Computed values

We ran r²SCAN+rVV10 on monoclinic TiCuCsSeS2 in P21 and found that its calculated smallest valence-to-conduction band separation at the same k-point is 1.64 eV.
When the (210) surface of HfCoCuSn in F-43m is calculated with DFT-r2SCAN, the surface energy per unit area is 1.65 J/m2.
We ran DFT-r2SCAN on Fe3GeSi3 in Pmma and found that its theoretical density is 6.75 g/cm3, its energy relative to competing phases is 81 meV atom⁻¹, its cohesive energy of the solid is 4.71 eV per atom and its N(EF) is 0.21 per eV per atom.
When TmAgS2 in Pnma is calculated with DFT-HSE06 (remark: without spin-orbit coupling), the valence band complexity factor Nv*K* from HSE06 is 1.0, the smallest principal hole effective mass (HSE06) is 0.50 m_e, the HSE06 hole effective mass along the heaviest direction is 1.56 m_e, the minimum same-k energy spacing between the topmost valence band and the next near the valence band maximum in HSE06 is 0.14 eV, the assured Nv*K* for holes (HSE06) is 1.0 and the assured valence-band density of states effective mass at the HSE06 level is 0.78 m_e.
We ran DFT-r2SCAN on the (01-15) surface of Y3N2H3 in R-3m and found that its surface energy per unit area is 0.99 J/m2.
We ran r²SCAN+rVV10 on rhombohedral BaLi4Sb2 in R-3m and found that its formation energy is -0.92 eV per atom.
We ran r²SCAN+rVV10 on LiAgIn2Se4 in P2/m and found that its compression modulus is 59 GPa.
When 3C-silicon carbide is calculated with the study of doping limits (r²SCAN, against HSE06's band edges), the VBM-referenced Fermi energy at the hole-doping limit is -0.60 eV, the n-type doping limit below the CBM is -2.34 eV and the lower of the n-type and p-type doping limits is -2.34 eV.
We ran DFT-r2SCAN on the (001) surface of KMgBi in P4/nmm and found that its valence band maximum below the vacuum level is 2.30 eV.
We ran DFT-r2SCAN on cubic SnAl12Sr8O24 in Pm-3m and found that its compression modulus is 87 GPa.
We ran DFT-HSE06 on monoclinic Ti2Be4Sr9BaN12 in P21/m and found that its calculated energy gap is 1.55 eV.
When GaAl2N3 in Cmc21 is calculated with DFT-HSE06, the calculated smallest valence-to-conduction band separation at the same k-point is 4.78 eV. As measured, GaAl2N3 (alloy, P63mc) has a band gap of 4.87 eV (film, optical transmittance and reflectance).